As measured, ZrB2 (C32, P6/mmm) at ambient pressure has a resistivity of 9 μΩ cm (293 K). As measured, ZrB2 (P6/mmm) at ambient pressure has a resistivity of 9.2 μΩ cm (298 K).
Task: estimate the DFT (r2SCAN) result for AlB2-type zirconium diboride (external pressure of 10 GPa).
Answer: phonon-limited in-plane resistivity ρab at 300 K 4.173 μΩ-cm, e-ph resistivity at 300 K (I ∥ c) 5.130 μΩ-cm, electron-phonon coupling constant λ 0.119 and average distance an electron travels between collisions at 300 K 53.79 nm

Experimentally, unstrained AuIn2 (Fm-3m) has a resistivity of 8 μΩ cm (295 K, quoted from Jan et al.) and a resistivity of 6.3 μΩ cm (273 K).
Task: estimate the DFT (r2SCAN) result for AuIn2 (Fm-3m) (-3% biaxial strain in the (001) plane).
Answer: phonon-limited in-plane resistivity ρab at 300 K 7.114 μΩ-cm, e-ph resistivity at 300 K (I ∥ c) 6.472 μΩ-cm, electron-phonon coupling constant λ 0.385 and average distance an electron travels between collisions at 300 K 16.71 nm

In the lab, TiAl3 (I4/mmm) shows a resistivity of 20 μΩ cm (film, approximate value).
Task: estimate the DFT (r2SCAN) result for D022 TiAl3 (I4/mmm).
Answer: phonon-limited in-plane resistivity ρab at 300 K 9.233 μΩ-cm, electron-phonon coupling constant λ 0.169 and average distance an electron travels between collisions at 300 K 16.05 nm

When Ag3Sb (phase not stated) is measured, the resistivity is 108 μΩ cm.
Task: estimate the DFT (r2SCAN) result for Ag3Sb (P-3m1) (remark: doubtful).
Answer: phonon-limited in-plane resistivity ρab at 300 K 12.31 μΩ-cm

Task: estimate the DFT (PBEsol) result for MAX-phase Ti2GaC (remark: doubtful).
Answer: phonon-limited in-plane resistivity ρab at 300 K 9.982 μΩ-cm, e-ph resistivity at 300 K (I ∥ c) 43.89 μΩ-cm, electron-phonon coupling constant λ 0.173 and average distance an electron travels between collisions at 300 K 12.76 nm

Q: What does DFT (PBEsol) give for Hf2Au (No. 139)?
A: The phonon-limited in-plane resistivity ρab at 300 K is 26.87 μΩ-cm, the e-ph resistivity at 300 K (I ∥ c) is 27.03 μΩ-cm, the electron-phonon coupling constant λ is 0.321 and the average distance an electron travels between collisions at 300 K is 8.571 nm.

Task: estimate the DFT (PBEsol) result for barium disilicide (No. 166).
Answer: phonon-limited in-plane resistivity ρab at 300 K 79.65 μΩ-cm, e-ph resistivity at 300 K (I ∥ c) 88.05 μΩ-cm, electron-phonon coupling constant λ 0.592 and average distance an electron travels between collisions at 300 K 3.724 nm

As measured, unstrained RuO2 (P42/mnm) has a resistivity of 36 μΩ cm (along c, 295 K, AC four-probe). As measured, unstrained RuO2 (rutile, P42/mnm) has a resistivity of 35 μΩ cm (300 K).
Task: estimate the DFT (PBEsol) result for rutile-type ruthenium(IV) oxide ((001)-plane biaxial strain: -1.5%).
Answer: phonon-limited in-plane resistivity ρab at 300 K 32.96 μΩ-cm, e-ph resistivity at 300 K (I ∥ c) 36.42 μΩ-cm, electron-phonon coupling constant λ 0.682 and average distance an electron travels between collisions at 300 K 4.722 nm

Q: What does DFT (r2SCAN) give for Li3Ga2 (No. 166)?
A: The phonon-limited in-plane resistivity ρab at 300 K is 11.31 μΩ-cm, the e-ph resistivity at 300 K (I ∥ c) is 15.34 μΩ-cm, the electron-phonon coupling constant λ is 0.368 and the average distance an electron travels between collisions at 300 K is 12.84 nm.

Task: estimate the DFT (PBEsol) result for PtCu (No. 187).
Answer: phonon-limited in-plane resistivity ρab at 300 K 3.517 μΩ-cm, e-ph resistivity at 300 K (I ∥ c) 7.163 μΩ-cm, electron-phonon coupling constant λ 0.178 and average distance an electron travels between collisions at 300 K 19.88 nm

In the lab, CaSi2 (6-layer polytype, R-3m) shows a resistivity of 63 μΩ cm (single crystal, 295 K) and a resistivity of 56 μΩ cm (single crystal, 295 K).
Q: What does DFT (PBEsol) give for EuGe2-type CaSi2 (P-3m1)?
A: The phonon-limited in-plane resistivity ρab at 300 K is 18.36 μΩ-cm, the e-ph resistivity at 300 K (I ∥ c) is 32.95 μΩ-cm, the electron-phonon coupling constant λ is 0.224 and the average distance an electron travels between collisions at 300 K is 16.04 nm.

In experiments on YB2 (P6/mmm), the resistivity is 39 μΩ cm (single crystal, in the basal plane, 293 K) and the resistivity is 39 μΩ cm (298 K).
Q: What does DFT (PBEsol) give for AlB2-type yttrium diboride?
A: The phonon-limited in-plane resistivity ρab at 300 K is 12.14 μΩ-cm, the e-ph resistivity at 300 K (I ∥ c) is 14.92 μΩ-cm, the electron-phonon coupling constant λ is 0.381 and the average distance an electron travels between collisions at 300 K is 10.02 nm.

Q: What does DFT (PBEsol) give for Nb2CS MAX phase (No. 194)?
A: The phonon-limited in-plane resistivity ρab at 300 K is 21.67 μΩ-cm, the e-ph resistivity at 300 K (I ∥ c) is 65.36 μΩ-cm, the electron-phonon coupling constant λ is 0.641 and the average distance an electron travels between collisions at 300 K is 4.696 nm.

Q: What does DFT (r2SCAN) give for CoRuAl2 (P4/mmm) (1 + 1 superlattice)?
A: The phonon-limited in-plane resistivity ρab at 300 K is 7.567 μΩ-cm, the e-ph resistivity at 300 K (I ∥ c) is 5.581 μΩ-cm, the electron-phonon coupling constant λ is 0.205 and the average distance an electron travels between collisions at 300 K is 18.80 nm.

Task: estimate the DFT (PBEsol) result for Zr2CN (No. 187).
Answer: phonon-limited in-plane resistivity ρab at 300 K 28.67 μΩ-cm, e-ph resistivity at 300 K (I ∥ c) 18.80 μΩ-cm, electron-phonon coupling constant λ 0.391 and average distance an electron travels between collisions at 300 K 8.184 nm

Task: estimate the DFT (r2SCAN) result for Ru3Pt (No. 187).
Answer: phonon-limited in-plane resistivity ρab at 300 K 9.448 μΩ-cm, e-ph resistivity at 300 K (I ∥ c) 17.53 μΩ-cm, electron-phonon coupling constant λ 0.423 and average distance an electron travels between collisions at 300 K 6.358 nm

Q: What does DFT (PBEsol) give for YPd2Si2 (No. 139)?
A: The phonon-limited in-plane resistivity ρab at 300 K is 22.02 μΩ-cm, the e-ph resistivity at 300 K (I ∥ c) is 9.212 μΩ-cm, the electron-phonon coupling constant λ is 0.387 and the average distance an electron travels between collisions at 300 K is 8.098 nm.

Measurements on unstrained Zn (P63/mmc) find a resistivity of 6 μΩ cm (along c, heading says room temperature, text says near 0 C). Measurements on unstrained Zn (hcp, P63/mmc) find an electron–phonon coupling constant of 0.38. Measurements on unstrained Zn (hexagonal, P63/mmc) find a resistivity of 5.9 μΩ cm (single crystal, in the basal plane, 298 K).
Task: estimate the DFT (PBEsol) result for hcp zinc (No. 194) ((0001)-plane biaxial strain: -2.4%).
Answer: phonon-limited in-plane resistivity ρab at 300 K 8.769 μΩ-cm, e-ph resistivity at 300 K (I ∥ c) 12.02 μΩ-cm, electron-phonon coupling constant λ 0.724 and average distance an electron travels between collisions at 300 K 10.26 nm

Task: estimate the DFT (r2SCAN) result for MoVC2 (No. 164).
Answer: phonon-limited in-plane resistivity ρab at 300 K 46.31 μΩ-cm, e-ph resistivity at 300 K (I ∥ c) 45.20 μΩ-cm, electron-phonon coupling constant λ 1.124 and average distance an electron travels between collisions at 300 K 1.810 nm

Q: What does DFT (PBEsol) give for HfNbC2 (I41/amd) (on the lattice of HfZrC2)?
A: The phonon-limited in-plane resistivity ρab at 300 K is 32.00 μΩ-cm, the e-ph resistivity at 300 K (I ∥ c) is 50.35 μΩ-cm, the electron-phonon coupling constant λ is 0.727 and the average distance an electron travels between collisions at 300 K is 3.772 nm.

In experiments on unstrained NbC (Fm-3m), the resistivity is 19 μΩ cm and the electron–phonon coupling constant is 0.61.
Q: What does DFT (PBEsol) give for rock-salt niobium monocarbide (No. 225) ([001] axis strained uniaxially by -0.75%)?
A: The phonon-limited in-plane resistivity ρab at 300 K is 18.13 μΩ-cm, the e-ph resistivity at 300 K (I ∥ c) is 16.38 μΩ-cm, the electron-phonon coupling constant λ is 0.793 and the average distance an electron travels between collisions at 300 K is 4.191 nm.

Q: What does DFT (PBEsol) give for Ti2CO (No. 166) (at the lattice parameters of Ti2CN)?
A: The phonon-limited in-plane resistivity ρab at 300 K is 10.19 μΩ-cm, the e-ph resistivity at 300 K (I ∥ c) is 25.70 μΩ-cm, the electron-phonon coupling constant λ is 0.402 and the average distance an electron travels between collisions at 300 K is 6.908 nm.

Task: estimate the DFT (PBEsol) result for CuAl3 (No. 139).
Answer: phonon-limited in-plane resistivity ρab at 300 K 4.586 μΩ-cm, e-ph resistivity at 300 K (I ∥ c) 5.322 μΩ-cm, electron-phonon coupling constant λ 0.435 and average distance an electron travels between collisions at 300 K 13.28 nm

Q: What does DFT (PBEsol) give for gamma-vanadium dihydride (No. 225) ((001)-plane biaxial strain: -1.5%)?
A: The phonon-limited in-plane resistivity ρab at 300 K is 12.33 μΩ-cm, the e-ph resistivity at 300 K (I ∥ c) is 10.55 μΩ-cm, the electron-phonon coupling constant λ is 0.310 and the average distance an electron travels between collisions at 300 K is 6.108 nm.

When unstrained Ag (Fm-3m) is measured, the resistivity is 1.59 μΩ cm (DC), the resistivity is 1.6 μΩ cm (300 K) and the electron–phonon coupling constant is 0.13 (recommended thermodynamic lambda).
Q: What does DFT (r2SCAN) give for silver (No. 225) ((001)-plane biaxial strain: +1.5%) (remark: doubtful: the k-mesh, or the interpolation on it, may be too coarse)?
A: The phonon-limited in-plane resistivity ρab at 300 K is 1.811 μΩ-cm, the e-ph resistivity at 300 K (I ∥ c) is 1.798 μΩ-cm, the electron-phonon coupling constant λ is 0.142 and the average distance an electron travels between collisions at 300 K is 48.69 nm.

Task: estimate the DFT (PBEsol) result for Sc2BC2 (No. 139).
Answer: phonon-limited in-plane resistivity ρab at 300 K 25.99 μΩ-cm, e-ph resistivity at 300 K (I ∥ c) 11.23 μΩ-cm, electron-phonon coupling constant λ 0.290 and average distance an electron travels between collisions at 300 K 8.371 nm

Q: What does DFT (r2SCAN) give for hexagonal molybdenum phosphide (uniaxial [0001] strain of +1.6%, laterally clamped)?
A: The phonon-limited in-plane resistivity ρab at 300 K is 13.42 μΩ-cm, the e-ph resistivity at 300 K (I ∥ c) is 9.793 μΩ-cm, the electron-phonon coupling constant λ is 0.291 and the average distance an electron travels between collisions at 300 K is 10.12 nm.

Task: estimate the DFT (PBEsol) result for W3Mo (No. 131).
Answer: phonon-limited in-plane resistivity ρab at 300 K 15.29 μΩ-cm, e-ph resistivity at 300 K (I ∥ c) 14.80 μΩ-cm, electron-phonon coupling constant λ 0.289 and average distance an electron travels between collisions at 300 K 9.747 nm

Task: estimate the DFT (PBEsol) result for Pt2In3 (No. 164).
Answer: phonon-limited in-plane resistivity ρab at 300 K 8.358 μΩ-cm, e-ph resistivity at 300 K (I ∥ c) 15.22 μΩ-cm, electron-phonon coupling constant λ 0.221 and average distance an electron travels between collisions at 300 K 19.17 nm

When Mg (P63/mmc) is measured, the resistivity is 4.54 μΩ cm (single crystal, in the basal plane, 291 K), the resistivity is 3.9 μΩ cm (hcp, along c, 293 K) and the electron–phonon coupling constant is 0.35 (recommended thermodynamic lambda).
Q: What does DFT (PBEsol) give for hcp Mg (P63/mmc)?
A: The phonon-limited in-plane resistivity ρab at 300 K is 3.951 μΩ-cm, the e-ph resistivity at 300 K (I ∥ c) is 3.383 μΩ-cm, the electron-phonon coupling constant λ is 0.238 and the average distance an electron travels between collisions at 300 K is 26.33 nm.

Task: estimate the DFT (r2SCAN) result for Li3In2 (No. 166).
Answer: phonon-limited in-plane resistivity ρab at 300 K 10.55 μΩ-cm, e-ph resistivity at 300 K (I ∥ c) 16.19 μΩ-cm, electron-phonon coupling constant λ 0.327 and average distance an electron travels between collisions at 300 K 14.76 nm

Experiment gives unstrained Ta (Im-3m) a resistivity of 12.4 μΩ cm (bulk), a resistivity of 12.45 μΩ cm (293 K) and an electron–phonon coupling constant of 0.69 (empirical, from tunnelling or Tc measurements).
Q: What does DFT (r2SCAN) give for bcc tantalum (under biaxial strain of +1% in the (001) plane, other dimensions fixed)?
A: The phonon-limited in-plane resistivity ρab at 300 K is 15.76 μΩ-cm, the e-ph resistivity at 300 K (I ∥ c) is 15.46 μΩ-cm, the electron-phonon coupling constant λ is 1.062 and the average distance an electron travels between collisions at 300 K is 3.147 nm.